Q: What does DFT (r2SCAN) give for AlBP$_2$ in R3m (-1% uniaxial strain along [0001]) (remark: without LO-TO splitting)?
A: The top zone-centre optical mode is 724 cm^-1.

Task: estimate the DFT (r2SCAN) result for CuCNS in P6$_3$mc (+1.8% shear strain between [0001] and [1-100]).
Answer: strain energy E$_s$ 0.140 meV/atom and shearing stress 0.147 GPa

Q: What does SCAN+rVV10 give for Sc2Co in I4/mcm?
A: The average volume per atom is 18 A^3/atom.
In experiments on Sc2Co (I4/mcm), the volume is 19.04 Å³/atom (diffraction).

Task: estimate the DFT (PBEsol) result for Zn$_3$Be$_2$STe$_4$ in R3m.
Answer: formation energy -0.4 eV/atom

Q: What does MACE-MPA-0 (machine-learned potential) give for Ag$_4$SiGeSe$_6$ in Cm (remark: without LO-TO splitting)?
A: The top zone-centre optical mode is 389 cm^-1.

Task: estimate the PBEsol+D3(BJ) result for moganite (SiO2) in C2/c (+3% biaxial strain in the (100) plane).
Answer: calculated minimum vertical band gap 5.952 eV
Measurements on unstrained SiO2 (P42/mnm) find an optical gap of 8.75 eV (single crystal, 290 K, optical absorption threshold).

Task: estimate the TM result for Ga$_3$MgBa in I$\bar{4}$m2 (remark: doubtful: the cell isn't fully relaxed).
Answer: average volume per atom 23 A^3/atom

Task: estimate the DFT (PBEsol) result for beta-NaS in P63/mmc (+3% biaxial strain in the (0001) plane).
Answer: average volume per atom 23 A^3/atom
Experimentally, unstrained NaS (R-3m) has a volume of 26.23 Å³/atom (diffraction).

Task: estimate the DFT (r2SCAN) result for D03 GaFe$_3$ in Fm$\bar{3}$m (remark: doubtful; without LO-TO splitting).
Answer: top zone-centre optical mode 256 cm^-1

Task: estimate the PET-OMAD-S (machine-learned potential) result for Zn$_4$SSe$_2$Te in I$\bar{4}$2m (-3% uniaxial strain along [001], other dimensions held).
Answer: strain energy E$_s$ 5.398 meV/atom and uniaxial stress (tension positive) -2.563 GPa

Task: estimate the DFT-LDA result for GaMn in P2$_1$3.
Answer: DOS near E$_F$ (about ±0.2 eV) 1.020 states/eV per atom, spin polarization near E$_F$ -25.94 % and largest atomic spin magnetic moment 2.509 Bohr magnetons

Q: What does WC give for Hf$_2$Pt$_2$GeSn in R3m?
A: The directional harmonic mean hole mass ⟨1/m$_h$*⟩⁻¹ is 0.383 mₑ.

Task: estimate the MACE-MPA-0 (machine-learned potential) result for Ta2CrIr in P4/mmm.
Answer: min. optical phonon freq. at Γ (imag. as negative) 84.97 cm^-1

Q: What does hybrid DFT (HSE06) give for cristobalite-type PNO in I2$_1$2$_1$2$_1$?
A: The calculated minimum vertical band gap is 7.247 eV.

Task: estimate the optB88-vdW result for MgLaCu2Al in I-4m2.
Answer: average volume per atom 20 A^3/atom

Q: What does rev-vdW-DF2 give for La$_4$AsPBr$_4$ in C2/m?
A: The DOS near E$_F$ (about ±0.2 eV) is 0.312 states/eV per atom.

Q: What does DFT (r2SCAN) give for VWGe in P-62m (remark: doubtful)?
A: The resistivity ρ at 300 K is 193 μΩ cm.

Task: estimate the DFT (PBEsol) result for HfCa$_2$S$_4$ in I4/mmm (remark: without LO-TO splitting).
Answer: top zone-centre optical mode 415 cm^-1

Task: estimate the DFT (PBEsol) result for InTl$_2$LuCl$_6$ in R3.
Answer: calculated minimum vertical band gap 3.339 eV

Task: estimate the DFT (PBEsol) result for AlAg$_2$Lu$_3$ in P$\bar{3}$m1.
Answer: resistivity ρ at 300 K 43 μΩ cm

Task: estimate the DFT (PBEsol) result for BiGaMg$_2$O$_6$ in R3 (-1.5% biaxial strain in the (10-10) plane).
Answer: min. optical phonon freq. at Γ (imag. as negative) 177.0 cm^-1, ε$_∞$ (isotropic average) 5.161 and orientationally averaged refractive index in the long-wavelength limit 2.272

Task: estimate the HISS result for Al$_4$NiRhRu$_2$ in Pmm2 (-1% uniaxial strain along [100]).
Answer: average volume per atom 13 A^3/atom

Task: estimate the r2SCAN-L result for VAlO$_4$ in F$\bar{4}$3m (+2% biaxial strain in the (001) plane).
Answer: average volume per atom 21 A^3/atom

Q: What does DFT (PBEsol) give for SnBeLi$_2$Se$_4$ in I$\bar{4}$ (remark: without LO-TO splitting)?
A: The top zone-centre optical mode is 484 cm^-1.